Calculated properties

Bi$_{2}$FeAlO$_{6}$ (space group P4/mmm) (at 4.5 GPa) was studied in optB88-vdW, where its density of states within about 0.2 eV of the Fermi level equals 0.326 states/eV per atom and its spin polarisation near the Fermi level equals -60.51 %.
Within PBE, TaSbO$_{5}$ (space group I4mm) (remark: doubtful) is found to have a hole mass (harmonic mean over directions) of 1.544 m_e.
Within r2SCAN, HfTiSn2S8 (space group C2/m) (remark: doubtful) is found to have a hole mass (harmonic mean over directions) of 0.405 m_e.
Co2OS (space group R-3m) (no spin) was studied in LDA (remark: doubtful), where its density of states within about 0.4 eV of the Fermi level equals 1.274 states/eV per atom.
Sr$_{2}$PdO$_{3}$ (space group Immm) (-1% uniaxial strain along [001]) was studied in PBEsol, where its volume equals 14.7 Å³/atom. In the lab, unstrained Sr2PdO3 (Immm) shows a volume of 15.05 Å³/atom (diffraction).
Within PBE, Sc$_{11}$VAs$_{4}$P$_{4}$ (space group P4/m) is found to have a net moment of 0.09 μB/atom.
Within Stillinger-Weber (force field), wurtzite CdS (space group P63mc) (+3% uniaxial strain along [11-20]) is found to have an energy relative to the unstrained cell of 6.975 meV/atom and a uniaxial stress, positive in tension of 2.966 GPa.
Within PBE+U+D3(BJ), Cu2InGaO4 (space group P-3m1) is found to have an elastic constant C33 of 371.2 GPa, an elastic constant C44 of 14.85 GPa, a Poisson's ratio (Hill average) of 0.370, a longitudinal speed of sound in a polycrystal of 5.414 km/s, a transverse speed of sound in a polycrystal of 2.461 km/s and an elastic Debye temperature of 354.8 K.
ScGaN$_{2}$ (space group C2/m) was studied in LDA (remark: doubtful: it includes the strain energy of another functional's geometry), where its energy relative to the C2 order equals -4.330 meV/atom.
GdRuSn4 (space group I4/mcm) was studied in PBE+U, where its largest spin moment on one atom equals 6.950 μB.
Within RPBE, La$_{5}$Pb$_{3}$ (space group P6$_{3}$/mcm) (remark: doubtful: it includes the strain energy of another functional's geometry) is found to have an energy of formation of -0.53 eV/atom. Experiment gives it a formation enthalpy of -577 kJ/mol (300 K, direct isoperibol calorimetry).
Within AM05, SrBaRu$_{2}$O$_{6}$ (space group Fm$\bar{3}$m) (-1.5% biaxial strain in the (001) plane) (remark: doubtful) is found to have a largest spin moment on one atom of 1.018 μB.